{"compound": "Pt2Mo-type MoNi2", "method": "the RPA on formation and cohesion (on r²SCAN's orbitals)", "formation energy E_f at the RPA level [eV per atom]": -0.03, "RPA cohesive energy [eV per atom]": 4.98}
{"compound": "NiOsSb4", "space_group": "C2/m, No. 12", "method": "the RPA on formation and cohesion (on r²SCAN's orbitals)", "formation energy E_f at the RPA level [eV per atom]": -0.14, "RPA cohesive energy [eV per atom]": 4.11}
{"compound": "L12 FePd3", "method": "the RPA on formation and cohesion (on r²SCAN's orbitals)", "formation energy E_f at the RPA level [eV per atom]": -0.25, "RPA cohesive energy [eV per atom]": 3.98, "expt.": "formation enthalpy -63.99 kJ/mol (high-temperature direct synthesis calorimetry)"}
{"compound": "Co3InSn2", "space_group": "P6/mmm, No. 191", "method": "the RPA on formation and cohesion (on r²SCAN's orbitals)", "remark": "from ferromagnetic hcp Co, fcc In and white Sn", "formation energy E_f at the RPA level [eV per atom]": -0.02}
{"compound": "cubic GeMg2", "method": "the RPA on formation and cohesion (on r²SCAN's orbitals)", "formation energy E_f at the RPA level [eV per atom]": -0.38, "RPA cohesive energy [eV per atom]": 2.58, "expt.": "formation enthalpy -120 kJ/mol, or -0.4 eV/atom (most negative of the published measurements)"}
{"compound": "AgSb", "space_group": "Pmma", "method": "the RPA on formation and cohesion (on r²SCAN's orbitals)", "formation energy E_f at the RPA level [eV per atom]": 0.10, "RPA cohesive energy [eV per atom]": 2.64}
{"compound": "InNi6Te2", "space_group": "I4mm, No. 107", "method": "the RPA on formation and cohesion (on r²SCAN's orbitals)", "remark": "from fcc In", "formation energy E_f at the RPA level [eV per atom]": -0.13}
{"compound": "rhombohedral Al4C3", "method": "the RPA on formation and cohesion (on r²SCAN's orbitals)", "formation energy E_f at the RPA level [eV per atom]": -0.30, "RPA cohesive energy [eV per atom]": 5.19, "expt.": "formation enthalpy -209 kJ/mol (298 K)"}